Computed values

[PET-OMat-S (machine-learned potential)] AuHg (P63/mmc, #194) (remark: without LO-TO splitting): top zone-centre optical mode = 153 1/cm
[EAM (force field)] TiCu (R-3m, #166) (remark: doubtful: it relaxed to a cell whose proportions differ from the given one's by over 8%; without LO-TO splitting): top zone-centre optical mode = 284 1/cm
[PBEsol] zinc-blende magnesium oxide, in the unit cell of ZnO (remark: without LO-TO splitting): top zone-centre optical mode = 508 1/cm; vs experiment: unstrained MgO (rocksalt, Fm-3m): highest zone-centre phonon 396 cm⁻¹ (single crystal, 300 K, infrared spectroscopic ellipsometry)
[PBEsol] ordered Cd0.5Zn0.5Te (P-4m2, #115), +2.4% biaxial strain parallel to (110) (remark: without LO-TO splitting): top zone-centre optical mode = 168 1/cm
[rigid-ion Morse (force field)] Sr2ZrSnO6 (Amm2, #38) (remark: doubtful; without LO-TO splitting): top zone-centre optical mode = 918 1/cm
[PBEsol] AsNbO4 (Cmmm, #65) (remark: without LO-TO splitting): top zone-centre optical mode = 688 1/cm
[PBE] GeTiO4 (F-43m), -4.5% biaxial strain in the (001) plane (remark: without LO-TO splitting): top zone-centre optical mode = 1025 1/cm
[GFN1-xTB (tight binding)] ordered In0.5Ga0.5As (P3m1, #156), +1.6% biaxial strain parallel to (0001) (remark: without LO-TO splitting): top zone-centre optical mode = 249 1/cm